DFT results

compound; space group; case; method; remark; result; measured
Cu2WS2Se2; P2; +4.5% axial strain in the [010] direction; rev-vdW-DF2; -; "unit-cell parameter a 5.302 Å; lattice parameter b 5.693 Å; c 5.432 Å; ρ_calc 5.398 g/cm^3; mean NN distance 2.307 Å; smallest first-neighbour distance of copper 2.302 Å"; -
InGa3Se2S2; P3m1; -; r2SCAN+D4; -; "hole effective mass mh* harmonically averaged over directions 0.399 mₑ; isotropic shear modulus μ (Hill approximation) 18.89 GPa; Young's modulus (Voigt–Reuss–Hill average) 47.09 GPa; elastic constant C11 99.83 GPa; elastic constant C12 27.73 GPa"; -
PtPdSi; F-43m; -3% axial strain in the [001] direction; rev-vdW-DF2; -; lowest zone-center optical phonon frequency (negative if imaginary) 165.7 cm⁻¹; -
Mg5S2Se2Te; I-4m2; -; optB88-vdW; -; Debye temperature from elastic constants 257.7 K; -
NbMoRuCo; Pmmm; +1% biaxial strain in the (100) plane, other dimensions held; PBEsol; -; "mean NN distance 2.685 Å; smallest first-neighbour distance of cobalt 2.685 Å; distance from Co to its farthest first-shell neighbor 2.776 Å"; -
Zn6CN2Te; Pmn21; -; PBE; -; atomic volume 19.7 Å³ per atom; -
AlYO3; P3m1; -; SevenNet-l3i5 (machine-learned potential); -; atomic volume 12.6 Å³ per atom; AlYO3 (P63/mmc): volume = 12.34 Å³/atom (diffraction)
B1 ZnO; -; under biaxial strain of -1% in the (110) plane; PBE; -; atomic volume 10.1 Å³ per atom; unstrained ZnO (P63mc): volume = 11.90 Å³/atom (293 K, diffraction)
NbMo5N6; P-3m1; -; PET-OMat-S (machine-learned potential); -; lowest zone-center optical phonon frequency (negative if imaginary) 94.04 cm⁻¹; -
Lu; P6_3/mmc; -; PBE; without LO-TO splitting; highest Γ-point phonon frequency 121 cm⁻¹; -
cristobalite-type BPO4; I-4; -; HSE06@PBE; -; computed band gap 9.42 eV; -
Li4SiO4; Cmcm; keeping the Li4GeO4 lattice; PBE0@PBE; -; computed band gap 7.59 eV; -
MgNb2O6; Pbcn; +2.25% shear strain between [100] and [010]; PBEsol; -; computed Eg (direct) 3.621 eV; unstrained MgNb2O6 (Pbcn): optical gap = 4.2 eV (single crystal, 15 K, optical absorption edge)
Mo4Se7S; -; sheet; PBEsol; -; computed Eg (direct) 1.570 eV; -
GaScBN3; P3m1; on the lattice of GaAlBN3; PBE; -; "mean NN distance 1.723 Å; average distance from the Sc site to its 4 nearest neighbors 1.955 Å"; -
ScGe2SbSe5; P3m1; under biaxial strain of -0.75% in the (0001) plane; rev-vdW-DF2; -; perpendicular strain ε⊥ along the (0001) normal 0.566 %; -
Y2GaAlN4; Imma; ordered, space group Imma, 62% unlike pairs; MACE-MPA-0+D3(BJ) (machine-learned potential); -; atomic volume 11.9 Å³ per atom; -
β-Li3VO4; -; -; PBEsol; -; "lowest zone-center optical phonon frequency (negative if imaginary) 141.3 cm⁻¹; direction-averaged optical dielectric constant 3.248; long-wavelength refractive index n∞ averaged over polarisation directions 1.802"; -
TaNbO5; Pm; +1% axial strain in the [001] direction; PET-OMat-S (machine-learned potential); -; "E_strain -0.082 meV/atom; longitudinal stress in uniaxial tension (+) or compression (−) -0.038 GPa"; -
2H-AlN; -; [0001], [1-100] shear strain component = +2.4%; RPBE+D4; -; "E_strain 2.074 meV/atom; shear component of the stress tensor 2.681 GPa"; -
Ca3Ga8; Immm; -; r²SCAN; -; atomic volume 21.2 Å³ per atom; -
half-Heusler YNiBi; F-43m; -; revPBE; -; computed Eg (direct) 0.406 eV; -
FeCo2Mn; C2/m; -; r²SCAN; -; atomic volume 11.9 Å³ per atom; -
CsCl-type TiFe; -; -; PBE; -; "density of states N(E) averaged over approximately EF ± 0.2 eV 0.289 states/eV per atom; average Fermi velocity 4.574 10⁵ m/s"; -
CoFe; P3m1; -; PBE; -; net spin moment 1.85 μB per atom; Fe0.5Co0.5 (Pm-3m): saturation moment per atom = 2.42 μB (magnetization)
YZnIn; Imma; -1.5% axial strain in the [010] direction; PBE; -; atomic volume 22.2 Å³ per atom; -
Pd2Si; Pnma; -; SevenNet-0 (machine-learned potential); -; "isotropic shear modulus μ (Hill approximation) 25.67 GPa; Young's modulus (Voigt–Reuss–Hill average) 73.27 GPa; Poisson's ratio from the Hill-averaged bulk and shear moduli 0.427; longitudinal sound velocity vl (polycrystalline) 4.694 km/s; polycrystalline transverse sound velocity 1.674 km/s; Debye temperature from elastic constants 231.9 K"; Pd2Si (P-62m): Debye temperature = 337 K (calorimetric, low-temperature specific heat)
ordered NaMg0.5Cd0.5; P6_3/mmc; +4.5% axial strain along [1-100] at fixed cross-section; LDA; -; "density of states N(E) averaged over approximately EF ± 0.2 eV 0.491 states/eV per atom; E_strain 6.337 meV/atom; longitudinal stress in uniaxial tension (+) or compression (−) 1.620 GPa"; -
Sn2GeSi4; R3m; under biaxial strain of +1% in the (0001) plane; SevenNet-0 (machine-learned potential); -; atomic volume 24.6 Å³ per atom; -
Li2TaSbO6; R-3; -; PBE; -; lowest zone-center optical phonon frequency (negative if imaginary) -89.83 cm⁻¹; -
cinnabar (HgS); -; -; BLYP; -; atomic volume 26.7 Å³ per atom; volume = 23.55 Å³/atom (diffraction)
ordered InAs0.25P0.75; P-43m; -; PBE0@PBE; -; computed Eg (direct) 1.390 eV; -